Calculated properties

Compound & Symmetry & System & Theory & Remark & Vacuum work function [eV] & measured \\
\hline
HfTi$_2$N$_3$(1 1 0) slab & I4/mmm & 8.7 Å film & GGA-PBE & - & 2.4 & - \\
cubic titanium carbide(0 0 1) slab & - & 8.6 Å film & revPBE & - & 4.3 & work function = 3.8 eV ((001) face, experiment quoted from Oshima et al.) \\
Sc$_2$AlN$_3$(1 0 0) slab & C2/m & 4.6 Å film & GGA-PBEsol & - & 3.3 & - \\
HfVO4 & - & sheet & GGA-PBEsol & - & 6.0 & - \\
PdNiGeSi(1 0 0) slab & Pmn2$_1$ & 5.2 Å film & GGA-PBEsol & - & 4.5 & - \\
bcc iron(0 0 1) slab & Im$\bar{3}$m & 9.9 Å film & r2SCAN+rVV10 & - & 3.8 & work function = 4.67 eV ((001) face) \\
D023 hafnium trialuminide(1 0 0) slab & - & 8.0 Å film & r2SCAN+rVV10 & - & 4.4 & - \\
PtCu$_4$(10$\bar{1}$1) slab & R$\bar{3}$m & 6.8 Å film & revPBE & - & 4.5 & - \\
Na6SiTe & P-6m2 & (11-20) surface, 13.3 Å film & DFT-LDA & - & 3.0 & - \\
SiC & P3m1 & (11-20) surface, 7.7 Å film & HSE06 hybrid DFT & doubtful: the step to a band edge, which was taken from another method's bands, may not hold here & 5.0 & SiC (phase not stated): work function = 3.5 eV (thermionic emission) \\
Si$_3$CGe$_2$(11$\bar{2}$0) slab & P3m1 & 9.1 Å film & GGA-PBE & - & 4.5 & - \\
Ti$_2$AgCu(1 1 0) slab & P4mm & 6.7 Å film & DFT-LDA & - & 4.5 & - \\
TiGaSb(1 0 0) slab & Fdd2 & 6.6 Å film & DFT-LDA & - & 4.2 & - \\
fluorite-type CoSi2 & Fm-3m & (111) surface, 9.3 Å film & GGA-PBE & - & 5.2 & CoSi2 (Fm-3m): work function = 4.4 eV \\
NbTaC$_2$(1 1 0) slab & P4/mmm & 4.4 Å film & GGA-PBE & - & 3.5 & - \\
TaIrSi(0 1 0) slab & Pnma & 7.6 Å film & r2SCAN meta-GGA & - & 4.9 & - \\